Calculated properties

| Compound | Space group | Case | Functional | Remark | Result | experimental value |
|---|---|---|---|---|---|---|
| Be<sub>2</sub>SrAs<sub>2</sub> | P-3m1, #164 | - | PBEsol on HSE06 bands + SOC | - | electron mobility at 300 K (mean over directions) 62.65 cm²/(V s); electron mobility at 300 K (in the basal plane) 90.20 cm²/(V s); electron mobility at 300 K (along c) 7.555 cm²/(V s); hole mobility at 300 K (mean over directions) 289.7 cm²/(V s); hole mobility at 300 K (in the basal plane) 352.6 cm²/(V s); hole mobility at 300 K (along c) 163.8 cm²/(V s) | - |
| SrCaNI | P-6m2, #187 | - | GLLB-SC | - | mean electron effective mass 0.31 m_e | - |
| CaN<sub>2</sub>Cl<sub>2</sub> | C2/m, #12 | (001)-plane biaxial strain: +1.6% | rVV10 | - | lowest optical phonon at the zone centre (negative if imaginary) 38.11 cm⁻¹ | - |
| PbCr<sub>2</sub>O<sub>6</sub> | P-31m, #162 | - | r²SCAN | - | density 6.226 g/cm³; mean distance to the nearest neighbour 1.919 Å; lattice constant a 4.977 Å; lattice constant c 5.063 Å; mean distance from the Cr site to its 6 nearest neighbours 1.853 Å | - |
| RhIn<sub>2</sub> | Cmc2<sub>1</sub>, #36 | uniaxial strain ε = +3% along [001] | MS-B86bl | - | density of states within about 0.2 eV of the Fermi level 0.373 states/eV per atom | - |
| ordered Ge<sub>0.75</sub>Si<sub>0.25</sub> | R-3m, #166 | - | HSE | doubtful: it includes the strain energy of another functional's geometry | formation energy 0.01 eV/atom | - |
| zirconium tungstate | P-3m1, #164 | - | rVV10 | doubtful: it relaxed to a cell whose proportions differ from the given one's by over 8%; without LO-TO splitting | highest zone-center phonon frequency 1002 cm-1 | ZrW2O8 (P213): highest zone-centre phonon 1030 cm⁻¹ (powder, 298 K, Raman) |
| Ga<sub>2</sub>NSb | Pmc2<sub>1</sub>, #26 | uniaxial strain ε = +1.2% along [100] | r²SCAN | - | lowest optical phonon at the zone centre (negative if imaginary) 45.09 cm⁻¹ | - |